Simulation summary

monoclinic tantalum pentoxide (Ta₂O₅) (space group No. 12) by DFT-r2SCAN => theoretical minimum direct band gap 3.755 eV; vs experiment: Ta2O5 (Amm2): band gap = 4.0 eV (powder, diffuse reflectance)
alpha-Al₄SiC₄, +1.5% uniaxial strain along [11-20] by LC-ωPBE => theoretical energy gap 6.59 eV; vs experiment: unstrained Al4SiC4 (hexagonal, P63mc): band gap = 2.4 eV (single crystal, UV-Vis-NIR transmittance)
hexagonal CrGeN₂ (space group No. 194) by DFT (LDA) => theoretical energy gap 0.00 eV
monoclinic BiSb₃S₆ (space group No. 8) by rVV10 (remark: without LO-TO splitting) => highest phonon wavenumber at q = 0 (without LO–TO splitting) 274 cm^-1
hexagonal Ti₃Fe₂Ga₃ (space group No. 189) by DFT-r2SCAN => density 6.786 g/cm^3, ⟨d_NN⟩ 2.528 Å, lattice constant a 6.638 Å, unit-cell parameter c 2.979 Å, avg. distance from Fe to its 11 NNs 2.605 Å
orthorhombic Ba₅TeSe₄ (space group No. 71) by rev-vdW-DF2 => hole conductivity effective mass (directional harmonic mean) 0.479 mₑ
monoclinic CoInO₄ (space group No. 14), on the lattice of IrInO4 by DFT-r2SCAN (remark: without LO-TO splitting) => highest phonon wavenumber at q = 0 (without LO–TO splitting) 603 cm^-1
monoclinic SrCaS₄ (space group No. 13) by DFT-PBEsol => electron band mass 0.59 mₑ
tetragonal Ag₄TiTe₄ (space group No. 121) by DFT-r2SCAN => volume 29.4 Å^3/atom
cubic VFeCoSi (space group No. 216) by AM05 => total magnetic moment per atom 0.48 Bohr magnetons per atom; vs experiment: VFeCoSi (alloy, Fm-3m): saturation moment per atom = 0.525 μB (film, 10 K, saturation magnetisation)
L12 Fe₃Pt (space group No. 221) by DFT-HSE06 => volume 13.5 Å^3/atom; vs experiment: volume = 14.49 Å³/atom (diffraction)
Sr6Te2S3Se (space group C2) by DFT-r2SCAN (remark: without LO-TO splitting) => highest phonon wavenumber at q = 0 (without LO–TO splitting) 226 cm^-1